TM run on In2B3N5 (I-4m2, tetragonal) finished: mean atomic volume = 9 Å³/atom
GGA-PBEsol run on VCo (Pm-3m, cubic) finished: mean atomic volume = 12 Å³/atom
r²SCAN run on Ti3CoRh2 (P4/mmm, tetragonal) (remark: doubtful) finished: mean atomic volume = 14 Å³/atom
HSE run on ZnSn2 (Fm-3m, cubic) finished: mean atomic volume = 25 Å³/atom
r2SCAN+rVV10 run on Y2ScRh3Ni3In3 (Imm2), -0.5% biaxial strain in the (010) plane finished: mean atomic volume = 17 Å³/atom
MACE-MPA-0 (machine-learned potential) run on TaNiSi (F-43m, cubic), under an applied pressure of 10 GPa finished: mean atomic volume = 14 Å³/atom
HSE run on yttrium pyrosilicate (Fd-3m, cubic) finished: mean atomic volume = 10 Å³/atom [lab value: Y2Si2O7 (C2/m): volume 12.91 Å³/atom (100 K, diffraction)]
optPBE-vdW run on magnesia (Fm-3m, cubic), +2.25% [111] uniaxial strain finished: mean atomic volume = 10 Å³/atom [lab value: unstrained MgO (Fm-3m): volume 9.33 Å³/atom (diffraction)]